Task: estimate the PET-MAD-S 1.6 (machine-learned potential) result for Zr₃NbPd₈ (C2/m, no. 12).
Answer: Voigt–Reuss–Hill shear modulus 44.29 GPa, modulus of elasticity (Hill average) 121.0 GPa, Poisson's ratio (Hill) 0.366, aggregate compressional wave velocity VP 4.579 km/s, polycrystalline transverse sound velocity 2.102 km/s and ΘD (elastic) 275.3 K

Experimentally, PtGe (Pnma) has a volume of 16.08 Å³/atom (diffraction).
Task: estimate the TM result for PtGe (P4/nmm, no. 129).
Answer: average volume per atom 15.6 Å³/atom

Task: estimate the r2SCAN result for Mg3CdTeS3 (R3m) (+1% uniaxial strain along [11-20]).
Answer: computed energy band gap 2.07 eV

Q: What does AM05 give for rock-salt ZrN (Fm-3m) (+6.75% shear strain between [001] and [110]) (remark: doubtful)?
A: The strain energy Es is 18.82 meV atom⁻¹.

Experiment gives Cs2WBr6 (Fm-3m) a volume of 34.34 Å³/atom (diffraction).
Q: What does AM05 give for Cs2WBr6 (Fm-3m) (remark: doubtful: a missing or small moment may come from starting with too little spin, or none)?
A: The average volume per atom is 33.0 Å³/atom.

Task: estimate the HSE06 result for SrPdSb (P6₃/mmc, no. 194).
Answer: formation energy -1.05 eV atom⁻¹

Q: What does PBEsol give for V₂Al (Fmmm, no. 69)?
A: The electron-phonon coupling strength λ is 0.571 and the electron mean free path at 300 K is 4.159 nm.

Task: estimate the PBEsol result for Hg₄CdSe₄Te (Imm2, no. 44).
Answer: lowest ω_opt(Γ) (< 0 if imaginary) 18.17 cm-1

Q: What does HSE06 give for In₂Al₃P₂Sb₃ (R3m, no. 160)?
A: The computed energy band gap is 0.47 eV.

Q: What does r2SCAN give for Ga₄N₃As (P3m1, no. 156) (+1.5% uniaxial strain parallel to [1-100])?
A: The density of states N(E) averaged over approximately EF ± 0.2 eV is 0.078 states/eV per atom, the strain energy Es is 1.581 meV atom⁻¹ and the σ (uniaxial, tension positive) is 2.716 GPa.

Q: What does G0W0+BSE give for GeTiO₄ (Cc, no. 9) (ε_biax = +2% in the (100) plane, all other strains zero)?
A: The binding energy of the first direct exciton is 2.144 eV, the optical gap (lowest bright exciton) is 5.321 eV and the index of refraction at 589 nm (excitons included) is 1.694.

Q: What does r2SCAN give for Gd₃ScN (Pm-3m, no. 221)?
A: The bulk modulus K is 70 GPa.

Task: estimate the MACE-MPA-0 (machine-learned potential) result for YAsO3 (R3m).
Answer: formation energy -2.55 eV atom⁻¹

Q: What does r2SCAN+D3(BJ)-ATM give for ZnCd₂Al₃Bi₃Te₃ (Cm, no. 8)?
A: The computed energy band gap is 0.56 eV.

Q: What does r2SCAN give for Sc₂HfInC (P4/mmm, no. 123)?
A: The density of states N(E) averaged over approximately EF ± 0.2 eV is 0.391 states/eV per atom, the Drude ħω_p (rms average over x, y and z) is 3.148 eV, the Drude plasma frequency for light polarized in the basal plane is 2.990 eV, the ħω_p,c is 3.444 eV, the direction-averaged resistivity scaling figure of merit (ρ0λ) is 21.14 10⁻¹⁶ Ω m² and the ρ0λ within the basal plane is 23.43 10⁻¹⁶ Ω m².

Q: What does HSE06 give for Ba₂RuInO₆ (Fm-3m, no. 225) (ε_biax = +1.5% in the (111) plane, all other strains zero) (remark: not the ground state; without LO-TO splitting)?
A: The top zone-centre optical mode is 750 cm-1.